Computed values

Crystal  Space group  System  Functional  Result  lab value
rhombohedral ScBiO3  R3m, rhombohedral  -  GGA-PBE  mass density 6.624 g/cm³; average nearest-neighbor distance ⟨dNN⟩ 2.067 angstrom; cell length a 5.892 angstrom; c 7.554 angstrom; shortest Bi nearest-neighbor distance 2.175 angstrom  -
LiAgBi2O6  R32  -  GGA-PBEsol  mass density 8.048 g/cm³; average nearest-neighbor distance ⟨dNN⟩ 2.081 angstrom; cell length a 5.604 angstrom; c 14.31 angstrom; mean distance between the bismuth site and the 6 closest atoms 2.142 angstrom  -
rhombohedral VLi7O6  R3, rhombohedral  -  GGA-PBEsol  mass density 2.718 g/cm³; average nearest-neighbor distance ⟨dNN⟩ 1.886 angstrom; cell length a 5.455 angstrom; c 13.91 angstrom; mean distance between the vanadium site and the 6 closest atoms 1.908 angstrom  -
cubic Ir4InLiO8  F-43m, cubic  +2% biaxial strain in the (001) plane  GGA-PBE  mass density 9.441 g/cm³; average nearest-neighbor distance ⟨dNN⟩ 2.101 angstrom; shortest Li–X distance (X in the first shell) 2.200 angstrom; longest center-to-vertex distance in the Li coordination polyhedron 2.200 angstrom; strain component in the direction normal to (001) -2.452 %  -
trigonal GeSc2Sb2Te7  P3m1, trigonal  -  rVV10  mass density 5.695 g/cm³; average nearest-neighbor distance ⟨dNN⟩ 2.969 angstrom; cell length a 4.274 angstrom; c 23.95 angstrom; mean distance between the scandium site and the 6 closest atoms 2.978 angstrom  -
tetragonal Ru2LaGe2  I4/mmm, tetragonal  -  GGA-PBEsol  mass density 8.813 g/cm³; average nearest-neighbor distance ⟨dNN⟩ 2.604 angstrom; cell length a 4.271 angstrom; c 10.05 angstrom; mean distance between the ruthenium site and the 4 closest atoms 2.430 angstrom  a = 4.314, c = 10.129 Å (polycrystal, X-ray diffraction)
NaLaTi2O6  Fm-3m  -  r²SCAN  mass density 5.046 g/cm³; average nearest-neighbor distance ⟨dNN⟩ 2.098 angstrom; cell length a 7.750 angstrom; shortest Ti nearest-neighbor distance 1.937 angstrom  -
tetragonal NbTaAg2O6  P4/m, tetragonal  -  GGA-PBEsol  mass density 8.119 g/cm³; average nearest-neighbor distance ⟨dNN⟩ 2.086 angstrom; cell length a 5.503 angstrom; c 3.954 angstrom; mean distance between the silver site and the 4 closest atoms 2.492 angstrom  -
monoclinic Sc2Sn2Se5  Cm, monoclinic  -  r²SCAN  mass density 5.077 g/cm³; average nearest-neighbor distance ⟨dNN⟩ 2.716 angstrom; cell length a 12.60 angstrom; lattice parameter b 5.732 angstrom; c 8.960 angstrom; conventional-cell β 133.1 deg  -
GeGa4Te7  P-3m1  -  rev-vdW-DF2  mass density 6.396 g/cm³; average nearest-neighbor distance ⟨dNN⟩ 2.817 angstrom; cell length a 4.100 angstrom; c 22.20 angstrom; mean distance between the gallium site and the 6 closest atoms 2.892 angstrom  -
tetragonal LaS2  P4/nmm, tetragonal  -  GGA-PBEsol  mass density 5.177 g/cm³; average nearest-neighbor distance ⟨dNN⟩ 2.882 angstrom; cell length a 3.988 angstrom; c 8.188 angstrom; mean distance between the lanthanum site and the 9 closest atoms 2.960 angstrom  a = 4.147, c = 8.176 Å (Cu2Sb type); LaS2 (phase not stated): density 4.83 g/cm³ (293 K)
CrB-type ScSi  Cmcm  -  r²SCAN  mass density 3.345 g/cm³; average nearest-neighbor distance ⟨dNN⟩ 2.600 angstrom; cell length a 3.997 angstrom; lattice parameter b 9.908 angstrom; c 3.662 angstrom; mean distance between the scandium site and the 15 closest atoms 3.178 angstrom  density 3.36 g/cm³ (CrB type), a = 3.988, b = 9.882, c = 3.659 Å (powder, experimental cell quoted from ICSD 42946, on the paper's own axes)